Computed values

* ordered Zr₀.₅Ti₀.₅Te₂ (P2/m, monoclinic): r²SCAN+D3(BJ) (remark: doubtful: the average over energy may be far from the value at the Fermi level itself, and can even change the other way) D(E) averaged from about 0.2 eV below to about 0.2 eV above E_F 0.302 states/eV per atom
* Ba1 Cu2 Ga2 Y1 (P3̄m1, trigonal), ε_[11̄00] = +1.2%, uniaxial: PBEsol D(E) averaged from about 0.2 eV below to about 0.2 eV above E_F 0.705 states/eV per atom, E_strain 0.573 meV per atom, axial stress under uniaxial loading (tensile positive) 0.833 GPa
* Mn2RuZnC (P4/mmm): vdW-DF2 (remark: not the ground state) D(E) averaged from about 0.2 eV below to about 0.2 eV above E_F 0.632 states/eV per atom, spin polarization P close to the Fermi level -57.00 %, maximum site-projected spin moment 2.887 μB
* Sb3InTe6 (R3m): r²SCAN+D3(BJ) D(E) averaged from about 0.2 eV below to about 0.2 eV above E_F 0.035 states/eV per atom
* Zr2Al3Ni (R-3m), on the lattice of Zr2Fe3Ni: rVV10 D(E) averaged from about 0.2 eV below to about 0.2 eV above E_F 0.919 states/eV per atom
* Heusler NbCo₂Al, under 2 GPa pressure: HSE06 D(E) averaged from about 0.2 eV below to about 0.2 eV above E_F 0.153 states/eV per atom, spin polarization P close to the Fermi level 75.92 %, maximum site-projected spin moment 1.342 μB; vs measured: NbCo2Al (Fm-3m) at ambient pressure: ordered moment 0.67 μB (for Co)
* Hg1 Ir3 V2 (P4/mmm, tetragonal): optB88-vdW D(E) averaged from about 0.2 eV below to about 0.2 eV above E_F 0.969 states/eV per atom
* Mo1 Ni8 V1 (P4/m, tetragonal), uniaxial ε_[100] = +1.6%, ε_⊥ = 0: r2SCAN D(E) averaged from about 0.2 eV below to about 0.2 eV above E_F 1.127 states/eV per atom, E_strain 2.913 meV per atom, axial stress under uniaxial loading (tensile positive) 5.191 GPa
* Cu1 Ir1 Mo1 W1 (Pmm2, orthorhombic), under 20 GPa pressure: r2SCAN D(E) averaged from about 0.2 eV below to about 0.2 eV above E_F 0.598 states/eV per atom, mean magnitude of the group velocity on the Fermi surface 4.534 10⁵ m/s
* L12 NbRu₃, ε_[110] = +1.2%, uniaxial: SCAN D(E) averaged from about 0.2 eV below to about 0.2 eV above E_F 1.088 states/eV per atom, mean magnitude of the group velocity on the Fermi surface 4.808 10⁵ m/s
* NbPt3 (Pmmn): LDA D(E) averaged from about 0.2 eV below to about 0.2 eV above E_F 0.605 states/eV per atom
* Ca2 Pt3 Rh1 (R3̄m, rhombohedral): HSE06 D(E) averaged from about 0.2 eV below to about 0.2 eV above E_F 0.312 states/eV per atom
* N2 Sc1 Zr1 (P4/mmm, tetragonal): LDA D(E) averaged from about 0.2 eV below to about 0.2 eV above E_F 0.226 states/eV per atom, mean magnitude of the group velocity on the Fermi surface 8.622 10⁵ m/s
* ordered Sn₂CTe₀.₅Se₀.₅ (P6̄m2, hexagonal), under 3 GPa pressure: LDA D(E) averaged from about 0.2 eV below to about 0.2 eV above E_F 0.389 states/eV per atom
* Nb1 Ru3 Ta2 (P4/mmm, tetragonal): SCAN D(E) averaged from about 0.2 eV below to about 0.2 eV above E_F 0.620 states/eV per atom
* Ag1 Rh7 (R3̄m, rhombohedral): r2SCAN D(E) averaged from about 0.2 eV below to about 0.2 eV above E_F 1.201 states/eV per atom
* Hf1 In1 S2 (R3̄m, rhombohedral): optB88-vdW D(E) averaged from about 0.2 eV below to about 0.2 eV above E_F 0.436 states/eV per atom, mean magnitude of the group velocity on the Fermi surface 5.847 10⁵ m/s, G_Hill 11.57 GPa, Hill Young's modulus E_H 31.57 GPa, elastic stiffness c11 94.04 GPa, elastic stiffness c12 30.47 GPa
* Ni2In3 (P-3m1), +2.4% uniaxial strain along [0001]: PBEsol D(E) averaged from about 0.2 eV below to about 0.2 eV above E_F 0.325 states/eV per atom, axial stress under uniaxial loading (tensile positive) 4.052 GPa
* Pt3TeS3Se2 (P3m1): r²SCAN+D3(BJ) D(E) averaged from about 0.2 eV below to about 0.2 eV above E_F 0.143 states/eV per atom
* Co1 Ge1 Mn1 (P6₃/mmc, hexagonal): HISS D(E) averaged from about 0.2 eV below to about 0.2 eV above E_F 0.214 states/eV per atom, spin polarization P close to the Fermi level -5.49 %, maximum site-projected spin moment 3.893 μB; vs measured: ordered moment 2.4 μB (hexagonal Ni2In-type, for Mn, NMR)
* ScV2 (P6/mmm), +2% biaxial strain in the (0001) plane: r2SCAN D(E) averaged from about 0.2 eV below to about 0.2 eV above E_F 0.800 states/eV per atom, mean magnitude of the group velocity on the Fermi surface 3.220 10⁵ m/s, average in-plane stress (tensile positive) 4.842 GPa
* ordered Ti₂IrSi₁.₅Ge₀.₅ (Amm2, orthorhombic): N12 D(E) averaged from about 0.2 eV below to about 0.2 eV above E_F 0.573 states/eV per atom
* Ce1 Cu2 Si2 (I4/mmm, tetragonal): PBEsol D(E) averaged from about 0.2 eV below to about 0.2 eV above E_F 1.310 states/eV per atom
* BaAuO2 (Cmmm): GAM D(E) averaged from about 0.2 eV below to about 0.2 eV above E_F 0.599 states/eV per atom, G_Hill 23.92 GPa, Hill Young's modulus E_H 64.15 GPa, VRH Poisson's ratio 0.341, aggregate compressional wave velocity V_P 3.523 km/s, S-wave velocity of the polycrystalline material 1.731 km/s